First-principles data

ZnTe, (10-10) film, about 7 Å thick, with S for the outermost Te by DFT-PBEsol -> theoretical band gap 1.78 eV
Rb2CdI2Cl2 in I4/mmm by PBE+D3(BJ) -> theoretical band gap 2.31 eV
In$_{2}$TeSe in No. 160 by DFT (LDA) (remark: doubtful: the gap is so narrow that the bands may be crossed or inverted) -> theoretical band gap 0.12 eV
wurtzite CdTe in P63mc, (10-10) surface, 8.1 Å film by HSE06@PBE -> theoretical band gap 2.01 eV [measured: CdTe (P63mc): band gap 1.47 eV (film, UV-Vis absorption)]
ZrPtS$_{2}$Se$_{2}$ in No. 6, two-dimensional crystal, 1L nanosheet by PBE0@PBE -> theoretical band gap 1.84 eV
MnCoB$_{4}$ in No. 25, (110) surface plane, film 4.7 angstroms in thickness by DFT-PBEsol -> theoretical band gap 0.00 eV
Pd$_{3}$P$_{2}$S$_{8}$ (palladium thiophosphate) in No. 164, two-dimensional crystal, 2-layer slab by PBE0@PBE -> theoretical band gap 3.57 eV [measured: Pd3P2S8 (P-3m1): optical gap 2.57 eV (nanostructure, 2 layers, UV-Vis absorption onset)]
LiCl (lithium chloride) in No. 186 by HSE06@PBE -> theoretical band gap 7.16 eV [measured: LiCl (Fm-3m): band gap 9.5 eV (approximate, exciton absorption not clearly separated, optical absorption)]
Hf4S5Se3 in Cm, sheet, 1 layer by HSE06@PBE -> theoretical band gap 1.75 eV
NaYS$_{2}$ (sodium yttrium sulfide) in No. 166, (11$\bar{2}$0) surface plane, film 5.9 angstroms in thickness by HSE06@PBE -> theoretical band gap 2.89 eV [measured: NaYS2 (R-3m): band gap 4.01 eV (doped, band edge in photoluminescence excitation)]
Hf$_{3}$ZrCN$_{3}$ in No. 160, (11$\bar{2}$0) surface plane, film 6.5 angstroms in thickness by DFT-r2SCAN -> theoretical band gap 0.00 eV
Ca$_{2}$Si$_{2}$As$_{3}$Br$_{3}$ in No. 8 by PBE0 (remark: doubtful: the step to a band edge, which was taken from another method's bands, may not hold here) -> theoretical band gap 0.00 eV
In$_{2}$AlP$_{2}$As in No. 8, (010) surface plane, film 4.1 angstroms in thickness by PBE0@PBE -> theoretical band gap 3.27 eV
CoSi, (001) film, about 9 Å thick by DFT-PBEsol -> theoretical band gap 0.00 eV
dhcp aluminum, (0001) surface plane, film 6.9 angstroms in thickness by DFT-PBE -> theoretical band gap 0.00 eV [measured: bulk Al (Fm-3m): band gap 0 eV (a metal, no gap)]
CdHgTe$_{2}$ in No. 156, (11$\bar{2}$0) surface plane, film 6.8 angstroms in thickness by optB88-vdW -> theoretical band gap 1.67 eV
trigonal Te in P3121, (0001) surface, 6.0 Å film by HSE06+D3(BJ) -> theoretical band gap 0.72 eV [measured: bulk Te (P3221): band gap 0.33 eV]
ZrO$_{2}$ (zirconium oxide), film, in (100) orientation,, ≈9 Å thick, Zr → Hf substitution at the outermost Zr sites by DFT-HSE06 -> theoretical band gap 4.49 eV
In$_{2}$Al$_{3}$As$_{5}$ in No. 44, (100) surface plane, film 4.1 angstroms in thickness by MS2 -> theoretical band gap 1.99 eV
Zn2SiGeN4 in Pc by DFT-r2SCAN -> theoretical band gap 3.20 eV
HfZrO$_{4}$ (HZO) in No. 59, (010) surface plane, film 5.4 angstroms in thickness by HSE06@PBE -> theoretical band gap 4.33 eV
half-Heusler NiMnSb in No. 216 by DFT-PBE -> theoretical band gap 0.00 eV [measured: band gap 0 eV (C1_b half-Heusler, metallic, no gap)]
Na$_{2}$PtH$_{6}$ in No. 225, (110) surface plane, film 5.1 angstroms in thickness by DFT (LDA) -> theoretical band gap 3.95 eV
EuO (europium(II) oxide) in No. 225, (001) surface plane, film 9.9 angstroms in thickness by DFT-PBEsol -> theoretical band gap 0.00 eV [measured: bulk EuO (Fm-3m): band gap 1.12 eV]
orthorhombic ZnGeN2 in Pna21, (010) surface, 9.6 Å film by HSE06@PBE -> theoretical band gap 3.00 eV [measured: bulk ZnGeN2 (Pna21): band gap 3.2 eV]
MgSiSb$_{2}$ in No. 33 by DFT-r2SCAN -> theoretical band gap 0.99 eV
Mg$_{2}$SSe in No. 156, (11$\bar{2}$0) surface plane, film 6.2 angstroms in thickness by DFT-HSE06 -> theoretical band gap 3.78 eV
Zn$_{6}$SeTe$_{5}$ in No. 5, (100) surface plane, film 12.7 angstroms in thickness by HSE06@PBE -> theoretical band gap 2.45 eV
YLuV2O8 in I-4 by DFT-PBEsol -> theoretical band gap 2.54 eV
In$_{2}$SeS in No. 164, two-dimensional crystal, 1L nanosheet by r²SCAN+D3(BJ) -> theoretical band gap 2.15 eV
Ti$_{2}$Pt$_{2}$GeSi in No. 160 by r²SCANh -> theoretical band gap 1.66 eV
Hf$_{3}$ZrS$_{4}$Se$_{4}$ in No. 156, two-dimensional crystal, 2-layer slab by DFT-PBE -> theoretical band gap 0.50 eV